At the GGA-PBEsol level, CoNiPt (Imm2, no. 44) (-0.75% uniaxial strain along [100]) shows an atomic volume of 12 A^3/atom.
According to PBE0, AgCrSe₂ (R3m, no. 160) (+1% biaxial strain in the (0001) plane, other dimensions held) has a calculated band gap Eg of 1.6 eV. Measurements on unstrained AgCrSe2 (ordered layered phase, R3m) find a band gap of 0.5 eV (single crystal, optical conductivity from reflectivity).
At the r²SCAN level, NbO₅Ta (Pmc2₁, no. 26) shows an atomic volume of 17 A^3/atom.
According to PET-MAD-S 1.6+D3(BJ) (machine-learned potential), AlGaIn₂N₄ (Cm, no. 8) (+1.5% shear strain between [010] and [100]) has an E_strained − E_unstrained of 0.726 meV/atom and a shear stress τ of 1.162 GPa.
According to MACE-MPA-0 (machine-learned potential), calcite-type AlBO₃ has a frequency of the lowest Γ-point optical mode (negative values denote imaginary frequencies) of 283.6 1/cm.
According to GGA-PBE, BaCe₂O₆Sn (R3, no. 146) has a calculated band gap Eg of 1.4 eV.
According to GGA-PBE, CaCl₆LaNa (P312, no. 149) has a D_calc of 2.593 g/cm3, a nearest-neighbor distance averaged over all atoms of 2.797 Å, a unit-cell edge length a of 7.043 Å, a unit cell dimension c of 6.181 Å and a ⟨dNN⟩ (Cl site, 3-fold coordination) of 2.810 Å.
At the optB88-vdW level, AlGa₂InSe₆ (R3, no. 146) (-2% uniaxial strain along [0001]) (remark: doubtful: the k-mesh, or the interpolation on it, may be too coarse) shows a N(E) within ~0.2 eV of EF of 0.023 states/eV per atom.
At the rev-vdW-DF2 level, CdCl2-type Cl₂Ni (+2% biaxial strain in the (0001) plane) shows a frequency of the lowest Γ-point optical mode (negative values denote imaginary frequencies) of 164.8 1/cm.
According to GGA-PBEsol, C₂GeSn (Cm, no. 8) (-0.5% biaxial strain in the (001) plane) has a calculated minimum direct band gap of 1.983 eV.
According to GGA-PBEsol, CuLi₃ (Pm-3m, no. 221) has an atomic volume of 15 A^3/atom.
According to PET-OMat-S (machine-learned potential), MoRu (P-6m2, no. 187) has an atomic volume of 15 A^3/atom.
At the WC level, Co₉Fe (P-6m2, no. 187) (at 3 GPa) shows a magnetic moment per atom of 1.6 μB per atom.
At the GGA-PBEsol level, Br₂H₄MnO₂ (C2/m, no. 12) (remark: not the ground state; doubtful) shows a harmonic average of the effective mass of holes over crystal directions of 1.579 m0.
At the GGA-PBEsol level, Ge₃Ir₂Ni₂Si (Pm, no. 6) shows an E_f of -0.4 eV/atom.
According to PET-OMAD-S (machine-learned potential), Hf2ZrO6 (Immm) (at 3 GPa) has an atomic volume of 11 A^3/atom.
According to revTPSS, Ge₂MoSi₂W (Cm, no. 8) (-3% biaxial strain in the (010) plane, other dimensions held) has a N(E) within ~0.4 eV of EF of 0.157 states/eV per atom.
At the PET-OMat-S (machine-learned potential) level, alpha-Ti shows an atomic volume of 17 A^3/atom. Experiment gives Ti (P63/mmc) a volume of 17.64 Å³/atom (diffraction).
According to rigid-ion Morse (force field), BaO₆SrTi₂ (Pm, no. 6) (+3% uniaxial strain along [100]) (remark: doubtful) has an atomic volume of 13 A^3/atom.
At the HSE06@PBE level, M'-type O₄TaY (-3% biaxial strain in the (100) plane) shows a calculated minimum direct band gap of 6.322 eV. Experiment gives unstrained O4TaY (C2/c) an optical gap of 5.0 eV (single crystal, absorption edge from Tauc plots of polarized transmittance).
According to GGA-PBEsol, HRb (Fm-3m, no. 225) (on the lattice of KH) (remark: without LO-TO splitting) has a highest-frequency Γ mode without LO–TO splitting of 585 1/cm.
According to GGA-PBE, Ge₂K₄Ni₇ (R-3m, no. 166) has an E_f of 0.3 eV/atom.
According to PBE+D3(BJ), F₂Ge (Pnma, no. 62) (+0.75% biaxial strain in the (001) plane) has a longest center-to-vertex distance in the Ge coordination polyhedron of 1.994 Å and an out-of-plane strain normal to (001) of -0.612 %.
At the GGA-PBE level, rock-salt NSc (-0.75% biaxial strain in the (001) plane) (remark: without LO-TO splitting) shows a highest-frequency Γ mode without LO–TO splitting of 313 1/cm. Measurements on NSc (Fm-3m) find a highest zone-centre phonon of 340.7 cm⁻¹ (film, spectroscopic ellipsometry).
According to RPBE, SrZrPt2Bi2 (R3m) (+2.25% biaxial strain in the (0001) plane, other dimensions held) has a N(E) within ~0.2 eV of EF of 0.119 states/eV per atom.
At the GGA-PBEsol level, an ultrathin sheet of GeSe (+2.25% uniaxial strain along a shortest lattice vector) shows an electron affinity (EA) of 3.6 eV.
According to rev-vdW-DF2, SnGe3Se3Te (Pm) (+1.5% uniaxial strain along [010]) has a longest center-to-vertex distance in the Te coordination polyhedron of 2.833 Å and an average strain perpendicular to the loading direction of -0.562 %.
At the HSE03 level, 6H-CSi (P6₃mc, no. 186) (started as P63mc (form 2)) shows a calculated minimum direct band gap of 3.914 eV. In experiments on CSi (3C, F-43m), the smallest direct gap is 6.0 eV (298 K).
According to PET-OMat-S (machine-learned potential), TiV₂W (Fm-3m, no. 225) (on the lattice of V2WMo) has a bulk modulus B0 of 186 GPa.
According to GGA-PBE, stishovite (O₂Si) (remark: doubtful: it includes the strain energy of another functional's geometry) has an E_f of -2.6 eV/atom. When it is measured, the formation enthalpy is -874.4 kJ/mol (stishovite, 298 K).
According to GGA-PBEsol, CaO₄RuSr (I4mm, no. 107) has an E_f of -2.2 eV/atom.
According to PET-OMat-S (machine-learned potential), L12 FePt₃ (Pm-3m, no. 221) (remark: not the ground state; without LO-TO splitting) has a highest-frequency Γ mode without LO–TO splitting of 180 1/cm.